Simulation summary

At the DFT-LDA level, the (010) surface of Ga5P3As2 (space group Imm2) (9.8 Å film) shows an electron affinity of 4.33 eV.
At the r2SCAN+rVV10 level, monoclinic Ag1 In1 Mg2 Se4 (space group No. 8) shows a theoretical minimum direct band gap of 0.599 eV.
According to DFT (PBEsol), cubic Co2 Mg1 Nb1 (space group No. 225) has a C12 of 132.1 GPa, a C44 of 89.92 GPa, a maximum spin magnetic moment on a single atom of 0.597 μB, a ν (Hill average) of 0.306, a longitudinal wave velocity of the polycrystalline aggregate of 6.119 km/s and a transverse wave speed cT in a polycrystalline solid of 3.233 km/s.
At the TASK level, S (space group C2/c) shows an effective mass of electrons of 1.39 mₑ.
At the r2SCAN meta-GGA level, S substituting for O in Ti3Cu3O (space group Fd-3m) (1 in 4) (remark: doubtful: the average over energy may be far from the value at the Fermi level itself, and can even change the other way) shows a D(E) averaged from about 0.4 eV below to about 0.4 eV above EF of 0.862 states/eV per atom.
According to LC-ωPBE, lanarkite-type dilead molybdate (remark: doubtful: differences from other cells or methods may come from unequal k-meshes, smearings or other settings) has a theoretical maximum gap around the Fermi energy of 8.879 eV and a theoretical energy gap between occupied and unoccupied states of 8.879 eV. Experimentally, it has a band gap of 4.25 eV (single crystal, optical absorption edge).
At the r2SCAN meta-GGA level, the Ge_In defect in tetragonal In1 Ir2 Nb2 (space group No. 127) (1 out of 6) shows an energy of substitution of 0.64 eV.
At the rMS-RPBEl level, the orthorhombic Cs1 Ga1 Hg2 Te4 (001) surface (space group No. 23) (film 14.1 angstroms in thickness) shows an electron affinity of 3.55 eV.
According to SCAN+rVV10, orthorhombic Ag1 Au1 K2 Te4 Zr1 (space group No. 21) (remark: doubtful) has an effective mass of electrons of 0.53 mₑ.
At the HSE06 hybrid DFT level, the monoclinic Cu1 Rb1 Te3 (001) surface (space group No. 15) (film 15.4 angstroms in thickness) shows an E_vac − EF of 4.99 eV.
According to OFR2, hexagonal Cu3 Ga3 Pd1 (space group No. 176) has a theoretical band gap Eg of 0.00 eV.
According to DFT (PBEsol), orthorhombic Hf1 Nb2 P1 (space group No. 63) has a D(E) averaged from about 0.2 eV below to about 0.2 eV above EF of 0.455 states/eV per atom, a G_Hill of 97.54 GPa, a VRH Young's modulus of 248.8 GPa, a ν (Hill average) of 0.275, a longitudinal wave velocity of the polycrystalline aggregate of 5.710 km/s and a transverse wave speed cT in a polycrystalline solid of 3.179 km/s.
According to r2SCAN meta-GGA, the rhombohedral Ag1 Mg4 Pt2 (101̄1) surface (space group No. 166) (film 11.5 angstroms in thickness) (remark: doubtful) has a D(E) averaged from about 0.2 eV below to about 0.2 eV above EF of 0.347 states/eV per atom.
According to r2SCAN meta-GGA, the trigonal C2 Nb3 P2 Ti1 (112̄0) surface (space group No. 156) (film 8.1 angstroms in thickness) has a D(E) averaged from about 0.2 eV below to about 0.2 eV above EF of 0.504 states/eV per atom.
At the PET-OMat-S (machine-learned potential) level, the tetragonal In1 Sc3 Zn2 (101) surface (space group No. 123) (film 9.5 angstroms in thickness) shows a specific surface energy of 1.24 J/m^2.
At the HSE06 hybrid DFT level, tetragonal As1 La2 Se1 (space group No. 123) shows a D(E) averaged from about 0.4 eV below to about 0.4 eV above EF of 0.301 states/eV per atom.
According to BEEF-vdW, KNdS2 (space group R-3m) has a magnetization M of 0.75 μ_B/atom.
According to HSE06 hybrid DFT, the orthorhombic Cl3 F1 K2 V1 (010) surface (space group No. 71) (film 12.2 angstroms in thickness) (remark: not the ground state) has an average nearest-neighbour interatomic distance of 2.560 Å, a film thickness (nucleus to nucleus) of 10.18 Å and a smallest interatomic separation of 2.080 Å.
According to DFT (PBEsol), triclinic Br5 Cl1 K1 Na2 Y1 (space group No. 1) (remark: doubtful) has an effective mass of electrons of 3.76 mₑ.
At the AM05 level, the neutral V_K defect in monoclinic C2 I1 K1 N2 (space group No. 12) (24-atom simulation cell) (remark: doubtful: the moment doesn't fit the electron count, so bands are partly filled on this k-mesh) shows a M_tot per cell of 0.814 μB and a maximum spin magnetic moment on a single atom of 0.133 μB.
At the r2SCAN+D3(BJ) level, a two-dimensional crystal of tetragonal Hf3 Se2 (space group No. 139) (3 layers thick) (remark: doubtful) shows an E_vac − EF of 3.91 eV.
According to r2SCAN meta-GGA, Y4Ga2O (space group P21/m) has a V/N of 24.4 Å³/atom.
At the r2SCAN meta-GGA level, cubic Mn1 Mo1 Nb1 Ta1 (space group No. 216) shows a cell parameter a of 6.279 Å.
According to r2SCAN+rVV10, the cubic As1 Fe3 (111) surface (space group No. 221) (film 8.3 angstroms in thickness) has a D(E) averaged from about 0.2 eV below to about 0.2 eV above EF of 0.620 states/eV per atom, a spin polarization ratio near the Fermi energy of -52.60 % and a maximum spin magnetic moment on a single atom of 3.014 μB.